First-principles data

r2SCAN predicts that lanthanum tantalum niobium selenide (La₂TaNbSe₈) (C2, No. 5) has a mean distance from the La site to its 8 nearest neighbours of 3.091 Å.
PET-MAD-S 1.6 (machine-learned potential) gives RaP₂O₆ (P3̄1m, No. 162) a lowest optical phonon at the zone centre (negative if imaginary) of 76.42 cm⁻¹.
HSE06 gives Ba2LuAgO4 (P4/mmm) (on the lattice of Ba2ScAgO4) a mean distance to the nearest neighbour of 2.209 Å and a mean distance from the Lu site to its 6 nearest neighbours of 2.121 Å.
r2SCAN+D4 predicts that Sr₂OI₂ (Ibam, No. 72) (+2% biaxial strain in the (100) plane, other dimensions held) has a lowest optical phonon at the zone centre (negative if imaginary) of 39.32 cm⁻¹, a mean electronic relative permittivity of 3.606 and a long-wavelength refractive index (mean over directions) of 1.899.
r2SCAN+D3(BJ) predicts that CrB-type VB (+2.4% biaxial strain in the (100) plane) has a density of states within about 0.2 eV of the Fermi level of 0.304 states/eV per atom, a mean Fermi velocity of 4.111 10⁵ m/s, an energy relative to the unstrained cell of 20.78 meV/atom and a mean in-plane stress, positive in tension of 15.09 GPa.
MEAM (force field) gives Si₅C (P6̄m2, No. 187) (-3% uniaxial strain along [1-100]) an energy relative to the unstrained cell of 7.908 meV/atom and a uniaxial stress, positive in tension of -5.983 GPa.
HSE06 predicts that calcium magnesium germanide (CaMgGe) (F4̄3m, No. 216) (remark: doubtful: it includes the strain energy of another functional's geometry) has an energy of formation of -0.52 eV/atom.
MACE-MPA-0 (machine-learned potential) gives CuAl2-type FeGe₂ a lowest optical phonon at the zone centre (negative if imaginary) of 117.3 cm⁻¹.
DSH gives potassium tantalum bismuth oxide (K₂TaBiO₆) (Fm3̄m, No. 225) a calculated smallest direct gap of 2.840 eV.
LDA gives intermetallic TiNi₄Cu (F4̄3m, No. 216) (remark: doubtful) a density of states within about 0.2 eV of the Fermi level of 0.596 states/eV per atom.
GAM gives Fe₄Y₂SiGe₃ (Amm2, No. 38) (remark: doubtful: it relaxed to a cell whose proportions differ from the given one's by over 8%) a net moment of 1.04 μB/atom.
HISS predicts that In4NAs3 (P3m1) (at 1.5 GPa) has a volume of 23.9 Å³/atom.
HSE06 predicts that Gd4O4SeS (C2/m) has a calculated band gap of 3.46 eV.
r2SCAN predicts that intermetallic Cu₂Au₂Ag (C2/c, No. 15) (+0.75% biaxial strain in the (001) plane) has a lowest optical phonon at the zone centre (negative if imaginary) of 36.34 cm⁻¹.
PET-MAD-S 1.6 (machine-learned potential) predicts that Ba₄SbTe₂Cl (I4/mmm, No. 139) has an elastic constant C44 of 12.19 GPa, a Poisson's ratio (Hill average) of 0.237, a longitudinal speed of sound in a polycrystal of 3.297 km/s, a transverse speed of sound in a polycrystal of 1.937 km/s and an elastic Debye temperature of 183.3 K.
When unstrained AgAlS2 (I-42d) is measured, the band gap is 3.19 eV (single crystal, 300 K, thermoreflectance). PBEsol+D3(BJ) predicts that silver aluminum sulfide (AgAlS₂) (P3m1, No. 156) (-1.5% biaxial strain in the (0001) plane) has a calculated band gap of 1.55 eV.
r2SCAN predicts that TiAgNaRb₂Te₄ (C222, No. 21) has a calculated band gap of 1.17 eV.
r2SCAN0 predicts that silver copper titanium telluride (Ag₂Cu₂TiTe₄) (I4̄2m, No. 121) (-1.5% biaxial strain in the (001) plane) has a calculated band gap of 2.44 eV.
PET-MAD-S 1.6 (machine-learned potential) gives RaPbSeO6 (P312) a shear modulus (Hill average) of 39.67 GPa, a Young's modulus (Hill average) of 102.6 GPa, an elastic constant C11 of 170.1 GPa, an elastic constant C12 of 86.27 GPa, an elastic constant C13 of 47.71 GPa and an elastic constant C33 of 92.48 GPa.
PBEsol+DMFT gives La2TaNbS8 (C2) a calculated band gap of 0.80 eV.
HISS gives ZrHf2W (P4/mmm) a density of states within about 0.2 eV of the Fermi level of 1.129 states/eV per atom and a mean Fermi velocity of 4.032 10⁵ m/s.
GLLB-SC predicts that Al₃GaP₂As₂ (Amm2, No. 38) (at 6 GPa) has a calculated smallest direct gap of 2.258 eV.
PBEsol predicts that zinc hafnium nitride (ZnHfN₂) (R3̄m, No. 166) (remark: doubtful: two programs disagree under PBEsol) has an energy relative to the P3m1 structure of 104.5 meV/atom.
HSE06 gives vanadium hafnium molybdenum carbide (VHfMoC₃) (P3̄m1, No. 164) (remark: doubtful: it includes the strain energy of another functional's geometry) an energy of formation of -0.44 eV/atom.
r2SCAN predicts that γ-TiCu (P4/nmm) (+3% biaxial strain in the (110) plane, other dimensions held) has a lowest optical phonon at the zone centre (negative if imaginary) of 152.1 cm⁻¹.
PET-OMAD-S (machine-learned potential) gives Pb₃ZnS₂Se₂ (Pmm2, No. 25) (remark: without LO-TO splitting) a top optical phonon of 222 cm-1.
HSE06 predicts that intermetallic Au₂Al (Cmmm, No. 65) (remark: without LO-TO splitting) has a top optical phonon of 261 cm-1.
HSE06 predicts that scandium sodium oxide (ScNaO₂) (R3̄m, No. 166) has an energy of formation of -2.75 eV/atom.
r2SCAN gives Ni4InSn7 (Amm2) an energy of formation of -0.05 eV/atom.
r2SCAN predicts that intermetallic SrMgCd₂Zn₂ (P3̄m1, No. 164) has a resistivity from phonons at 300 K (in the basal plane) of 10.33 μΩ cm, a resistivity from phonons at 300 K (along c) of 74.28 μΩ cm, an electron-phonon coupling constant λ of 0.457 and an electrons' mean free path at 300 K of 9.934 nm.
PBEsol predicts that intermetallic ScAgGa (P6̄m2, No. 187) has a lattice constant a of 4.443 Å, a lattice constant c of 3.140 Å, a density of 6.886 g/cm³ and a mean distance to the nearest neighbour of 2.712 Å.
When FeSbS (P21/c) is measured, the volume is 16.59 Å³/atom (diffraction). PBEsol gives FeSbS (Pmn2₁, No. 31) a volume of 16.3 Å³/atom.